DFT results

* Li2PdH6 (space group Fm-3m): r2SCAN meta-GGA calculated smallest valence-to-conduction band separation at the same k-point 4.16 eV
* LiBe2(BO3)F2 (space group C2): HSE06 hybrid DFT calculated smallest valence-to-conduction band separation at the same k-point 8.14 eV
* Sc3Cl4 (space group P2_1/m): HSE06 hybrid DFT calculated smallest valence-to-conduction band separation at the same k-point 0.80 eV
* CoInCm2O6 (space group P2_1/c): HSE06 hybrid DFT calculated smallest valence-to-conduction band separation at the same k-point 3.61 eV
* Cs2BeMn2Te4 (space group P42/mcm): HSE06 hybrid DFT calculated smallest valence-to-conduction band separation at the same k-point 3.01 eV
* ordered CuI0.5Cl0.5 (space group P-4m2): HSE06 hybrid DFT calculated smallest valence-to-conduction band separation at the same k-point 2.33 eV
* CsRb2Au3Te3 (space group R-3c): HSE06 hybrid DFT calculated smallest valence-to-conduction band separation at the same k-point 2.47 eV
* Hg3Rh2S6 (space group C2/m): HSE06 hybrid DFT calculated smallest valence-to-conduction band separation at the same k-point 1.54 eV
* Hg3AsS4Cl (space group R3m): HSE06 hybrid DFT calculated smallest valence-to-conduction band separation at the same k-point 2.54 eV, calculated band gap in the presence of spin-orbit coupling 2.54 eV [expt.: Hg3AsS4Cl (P63mc): band gap = 2.41 eV (optical absorption)]
* EuSiN2 (space group P2_1/c): r2SCAN meta-GGA calculated smallest valence-to-conduction band separation at the same k-point 0.58 eV
* monoclinic Gd2O3 (space group C2/m): r2SCAN+rVV10 calculated smallest valence-to-conduction band separation at the same k-point 4.01 eV [expt.: optical gap = 5.1 eV (roughly, at an unstated temperature, by electron energy-loss spectroscopy, on a thinned polycrystal)]
* NaGaSiS4 (space group I-4): HSEsol calculated smallest valence-to-conduction band separation at the same k-point 4.84 eV, volumetric mass density 2.55 g cm⁻³, formation energy with respect to competing phases 27 meV/atom
* GeF2 (space group P3_121): HSE06 hybrid DFT calculated smallest valence-to-conduction band separation at the same k-point 4.62 eV
* TiSnF8 (space group Pc): HSE06 hybrid DFT calculated smallest valence-to-conduction band separation at the same k-point 6.54 eV
* Cs3Sr2Cl7 (space group I4/mmm): HSE06 hybrid DFT calculated smallest valence-to-conduction band separation at the same k-point 6.33 eV
* Cs2Bi2Ga2O7 (space group P-3m1): HSE06 hybrid DFT calculated smallest valence-to-conduction band separation at the same k-point 4.72 eV